PET-MAD-S 1.6 (machine-learned potential) run on InGaAlP3 (space group P3m1, #156) finished: arithmetic mean of the Voigt and Reuss shear moduli = 40.97 GPa, Young's modulus E in the Hill approximation = 103.6 GPa, elastic modulus C11 = 133.5 GPa, elastic modulus C12 = 46.01 GPa, elastic modulus C13 = 37.00 GPa, elastic modulus C33 = 153.4 GPa
GGA-PBEsol run on galena (lead sulphide) finished: arithmetic mean of the Voigt and Reuss shear moduli = 33.20 GPa, Young's modulus E in the Hill approximation = 84.08 GPa, elastic modulus C11 = 148.8 GPa, elastic modulus C12 = 15.47 GPa, elastic modulus C44 = 19.98 GPa [observed: shear modulus = 33 GPa (cubic, polycrystal, 293 K), Young's modulus = 70.2 GPa (300 K, from measured sound speeds, ultrasonic pulse-echo), C11 = 126.1 GPa (rock salt, 300 K), C12 = 29.8 GPa (galena, single crystal, 298 K), C44 = 25 GPa (galena, single crystal, 298 K)]
PET-OMat-S (machine-learned potential) run on Ti3Hf3Al2C4 (space group P-3m1, #164) finished: arithmetic mean of the Voigt and Reuss shear moduli = 112.7 GPa, Young's modulus E in the Hill approximation = 271.7 GPa, elastic modulus C11 = 317.2 GPa, elastic modulus C12 = 82.60 GPa, elastic modulus C13 = 71.70 GPa, elastic modulus C33 = 297.7 GPa
PET-MAD-S 1.6 (machine-learned potential) run on InGaAl8Sb10 (space group Cm, #8) finished: arithmetic mean of the Voigt and Reuss shear moduli = 25.82 GPa, Young's modulus E in the Hill approximation = 66.06 GPa, Poisson's ratio (Voigt–Reuss–Hill average) = 0.279, calculated Vickers hardness (empirical relation) = 3.899 GPa, longitudinal wave speed cL in a polycrystal = 4.337 km/s, S-wave velocity of the polycrystalline material = 2.401 km/s
PET-MAD-S 1.6 (machine-learned potential) run on ReO3-type tungstic oxide finished: arithmetic mean of the Voigt and Reuss shear moduli = 118.2 GPa, Young's modulus E in the Hill approximation = 301.0 GPa, E − E(P6/mmm) = 2.75 meV/atom, Poisson's ratio (Voigt–Reuss–Hill average) = 0.273, longitudinal wave speed cL in a polycrystal = 7.329 km/s, S-wave velocity of the polycrystalline material = 4.098 km/s
PET-OMat-S (machine-learned potential) run on Li2Ag4ZnPb (space group R-3m, #166) finished: arithmetic mean of the Voigt and Reuss shear moduli = 14.97 GPa, Young's modulus E in the Hill approximation = 41.33 GPa, elastic modulus C11 = 93.24 GPa, elastic modulus C12 = 41.91 GPa, elastic modulus C13 = 38.29 GPa, elastic modulus C33 = 94.46 GPa
GGA-PBEsol run on layered hexagonal scandium mononitride finished: arithmetic mean of the Voigt and Reuss shear moduli = 70.82 GPa, Young's modulus E in the Hill approximation = 186.8 GPa, Poisson's ratio (Voigt–Reuss–Hill average) = 0.319
SevenNet-l3i5 (machine-learned potential) run on TiNb2CN2 (space group P3m1, #156) finished: arithmetic mean of the Voigt and Reuss shear moduli = 118.9 GPa, Young's modulus E in the Hill approximation = 310.1 GPa, elastic modulus C11 = 410.8 GPa, elastic modulus C12 = 169.1 GPa, elastic modulus C13 = 205.1 GPa, elastic modulus C33 = 396.1 GPa
GGA-PBEsol run on wurtzite indium(III) nitride (remark: doubtful) finished: arithmetic mean of the Voigt and Reuss shear moduli = 52.80 GPa, Young's modulus E in the Hill approximation = 140.1 GPa, elastic modulus C11 = 212.6 GPa, elastic modulus C12 = 108.0 GPa, elastic modulus C13 = 88.37 GPa, elastic modulus C33 = 221.5 GPa [observed: C12 = 104 GPa (298 K); InN (P63mc): C11 = 225 GPa (film, grazing-incidence inelastic x-ray scattering), C13 = 108 GPa (film, grazing-incidence inelastic x-ray scattering), C33 = 265 GPa (film, grazing-incidence inelastic x-ray scattering)]
MACE-MPA-0 (machine-learned potential) run on KYTi2O6 (space group P4/mmm) finished: arithmetic mean of the Voigt and Reuss shear moduli = 97.77 GPa, Young's modulus E in the Hill approximation = 248.8 GPa, elastic modulus C11 = 306.0 GPa, elastic modulus C12 = 108.7 GPa, elastic modulus C13 = 115.3 GPa, elastic modulus C33 = 355.1 GPa
MACE-MPA-0 (machine-learned potential) run on Zn2SnGeO6 (space group R3, #146) finished: arithmetic mean of the Voigt and Reuss shear moduli = 82.38 GPa, Young's modulus E in the Hill approximation = 215.1 GPa, elastic modulus C11 = 323.1 GPa, elastic modulus C12 = 144.9 GPa, elastic modulus C13 = 116.0 GPa, elastic modulus C33 = 269.8 GPa
LDA run on germanium(IV) nitride (Ge3N4) (space group I-43d, #220) finished: arithmetic mean of the Voigt and Reuss shear moduli = 115.1 GPa, Young's modulus E in the Hill approximation = 290.6 GPa, elastic modulus C11 = 290.5 GPa, elastic modulus C12 = 160.8 GPa, elastic modulus C44 = 168.9 GPa [observed: Ge3N4 (γ, spinel, Fd-3m): shear modulus = 141 GPa (nanoindentation)]
SevenNet-l3i5 (machine-learned potential) run on CdZn5STe5 (space group P3m1, #156) finished: arithmetic mean of the Voigt and Reuss shear moduli = 16.25 GPa, Young's modulus E in the Hill approximation = 43.27 GPa, elastic modulus C11 = 62.85 GPa, elastic modulus C12 = 35.46 GPa, elastic modulus C13 = 26.78 GPa, elastic modulus C33 = 81.69 GPa
PET-OMat-S (machine-learned potential) run on Ni6In2BiSb (space group Pmm2, #25) finished: arithmetic mean of the Voigt and Reuss shear moduli = 43.39 GPa, Young's modulus E in the Hill approximation = 115.9 GPa, Poisson's ratio (Voigt–Reuss–Hill average) = 0.335, longitudinal wave speed cL in a polycrystal = 4.333 km/s, S-wave velocity of the polycrystalline material = 2.158 km/s, θD from the mean sound velocity = 284.5 K
CHGNet 0.3.0 (machine-learned potential) run on AgSbHf2O6 (space group R3, #146) finished: arithmetic mean of the Voigt and Reuss shear moduli = 29.32 GPa, Young's modulus E in the Hill approximation = 79.22 GPa, elastic modulus C11 = 145.1 GPa, elastic modulus C12 = 77.83 GPa, elastic modulus C13 = 62.25 GPa, elastic modulus C33 = 114.2 GPa
MACE-MPA-0 (machine-learned potential) run on Pb2Zr7O16 (space group R-3, #148) finished: arithmetic mean of the Voigt and Reuss shear moduli = 70.81 GPa, Young's modulus E in the Hill approximation = 187.9 GPa, elastic modulus C11 = 269.9 GPa, elastic modulus C12 = 142.8 GPa, elastic modulus C13 = 129.8 GPa, elastic modulus C33 = 285.4 GPa
CHGNet 0.3.0 (machine-learned potential) run on La2ScAlO6 (space group P4/mmm) finished: arithmetic mean of the Voigt and Reuss shear moduli = 74.39 GPa, Young's modulus E in the Hill approximation = 196.6 GPa, elastic modulus C11 = 294.2 GPa, elastic modulus C12 = 138.9 GPa, elastic modulus C13 = 124.0 GPa, elastic modulus C33 = 287.2 GPa
PET-MAD-S 1.6 (machine-learned potential) run on YIn2N3 (space group P-3m1, #164) finished: arithmetic mean of the Voigt and Reuss shear moduli = 95.87 GPa, Young's modulus E in the Hill approximation = 241.4 GPa, elastic modulus C11 = 322.1 GPa, elastic modulus C12 = 103.6 GPa, elastic modulus C13 = 82.36 GPa, elastic modulus C33 = 322.4 GPa
SevenNet-l3i5 (machine-learned potential) run on Cd4TeO7 (space group F-43m, #216) finished: arithmetic mean of the Voigt and Reuss shear moduli = 15.12 GPa, Young's modulus E in the Hill approximation = 43.13 GPa, elastic modulus C11 = 109.0 GPa, elastic modulus C12 = 92.13 GPa, elastic modulus C44 = 22.32 GPa
MACE-MPA-0 (machine-learned potential) run on zinc-blende gallium antimonide finished: arithmetic mean of the Voigt and Reuss shear moduli = 25.32 GPa, Young's modulus E in the Hill approximation = 64.82 GPa, elastic modulus C11 = 69.11 GPa, elastic modulus C12 = 39.08 GPa, elastic modulus C44 = 35.93 GPa, Poisson's ratio (Voigt–Reuss–Hill average) = 0.280 [observed: shear modulus = 34.2 GPa (isotropic average of measured elastic constants), Young's modulus = 85 GPa (polycrystal, 298 K), C11 = 88 GPa, C12 = 40.23 GPa (single crystal, 300 K), C44 = 43.16 GPa (298 K, ultrasonic wave velocities), Poisson's ratio = 0.248 (isotropic average of measured elastic constants)]
MACE-MPA-0 (machine-learned potential) run on MnNi2Ge (space group Fm-3m, #225), at the lattice parameters of MnNi2Sb finished: arithmetic mean of the Voigt and Reuss shear moduli = 8.08 GPa, Young's modulus E in the Hill approximation = 23.38 GPa, elastic modulus C11 = 74.31 GPa, elastic modulus C12 = 73.24 GPa, elastic modulus C44 = 24.43 GPa, Poisson's ratio (Voigt–Reuss–Hill average) = 0.447
PET-OMAD-S+D3(BJ) (machine-learned potential) run on wurtzite indium(III) arsenide (space group P6_3mc, #186) finished: arithmetic mean of the Voigt and Reuss shear moduli = 23.86 GPa, Young's modulus E in the Hill approximation = 63.01 GPa, elastic modulus C11 = 92.36 GPa, elastic modulus C12 = 47.68 GPa, elastic modulus C13 = 35.16 GPa, elastic modulus C33 = 105.9 GPa [observed: InAs (F-43m): shear modulus = 29.5 GPa (isotropic average of measured elastic constants), Young's modulus = 76 GPa (polycrystal)]
LDA run on Ru3RhN (space group Pm-3m, #221) finished: arithmetic mean of the Voigt and Reuss shear moduli = 165.2 GPa, Young's modulus E in the Hill approximation = 426.2 GPa, elastic modulus C11 = 630.7 GPa, elastic modulus C12 = 191.5 GPa, elastic modulus C44 = 136.4 GPa, Poisson's ratio (Voigt–Reuss–Hill average) = 0.290
PET-MAD-S 1.6 (machine-learned potential) run on CaGeMoO6 (space group P312), on the lattice of SrGeMoO6 finished: arithmetic mean of the Voigt and Reuss shear moduli = 38.23 GPa, Young's modulus E in the Hill approximation = 99.52 GPa, elastic modulus C11 = 207.6 GPa, elastic modulus C12 = 102.3 GPa, elastic modulus C13 = 28.84 GPa, elastic modulus C33 = 99.95 GPa
PET-OMAD-S (machine-learned potential) run on AgMo3 (space group Pm-3m, #221) finished: arithmetic mean of the Voigt and Reuss shear moduli = 80.23 GPa, Young's modulus E in the Hill approximation = 215.7 GPa, elastic modulus C11 = 283.0 GPa, elastic modulus C12 = 205.1 GPa, elastic modulus C44 = 129.6 GPa, Poisson's ratio (Voigt–Reuss–Hill average) = 0.344
MACE-MPA-0+D3(BJ) (machine-learned potential) run on CsSnClBr2 (space group P4/mmm, #123) finished: arithmetic mean of the Voigt and Reuss shear moduli = 10.73 GPa, Young's modulus E in the Hill approximation = 27.49 GPa, elastic modulus C11 = 48.07 GPa, elastic modulus C12 = 5.82 GPa, elastic modulus C13 = 7.91 GPa, elastic modulus C33 = 49.09 GPa
MACE-MPA-0 (machine-learned potential) run on gallium tantalate (GaTaO4) (space group C2, #5) finished: arithmetic mean of the Voigt and Reuss shear moduli = 23.80 GPa, Young's modulus E in the Hill approximation = 59.97 GPa, energy relative to the P3121 ordering = 11.00 meV/atom, Poisson's ratio (Voigt–Reuss–Hill average) = 0.260, longitudinal wave speed cL in a polycrystal = 3.749 km/s, S-wave velocity of the polycrystalline material = 2.135 km/s
PET-MAD-S 1.6 (machine-learned potential) run on ordered Mg0.625Cd0.375Se (space group P222, #16) finished: arithmetic mean of the Voigt and Reuss shear moduli = 17.21 GPa, Young's modulus E in the Hill approximation = 46.12 GPa
PET-OMat-S (machine-learned potential) run on ordered Sc0.875In0.125N (space group R-3m, #166) finished: arithmetic mean of the Voigt and Reuss shear moduli = 134.1 GPa, Young's modulus E in the Hill approximation = 326.5 GPa, elastic modulus C11 = 390.5 GPa, elastic modulus C12 = 99.87 GPa, elastic modulus C13 = 90.12 GPa, elastic modulus C33 = 390.6 GPa
GGA-PBE run on HgMgSeTe (space group R3m, #160) finished: arithmetic mean of the Voigt and Reuss shear moduli = 13.75 GPa, Young's modulus E in the Hill approximation = 36.77 GPa, elastic modulus C11 = 63.26 GPa, elastic modulus C12 = 30.04 GPa, elastic modulus C13 = 23.49 GPa
Stillinger-Weber (force field) run on ordered Zn0.5Hg0.5S (space group P-4m2, #115) finished: arithmetic mean of the Voigt and Reuss shear moduli = 21.81 GPa, Young's modulus E in the Hill approximation = 59.80 GPa, elastic modulus C11 = 124.0 GPa, elastic modulus C12 = 52.23 GPa, elastic modulus C13 = 61.59 GPa, elastic modulus C33 = 99.48 GPa
SevenNet-0 (machine-learned potential) run on CoPdNi2Ge4 (space group Pm, #6) finished: arithmetic mean of the Voigt and Reuss shear moduli = 27.97 GPa, Young's modulus E in the Hill approximation = 78.44 GPa, Poisson's ratio (Voigt–Reuss–Hill average) = 0.402, longitudinal wave speed cL in a polycrystal = 4.528 km/s, S-wave velocity of the polycrystalline material = 1.830 km/s, θD from the mean sound velocity = 254.5 K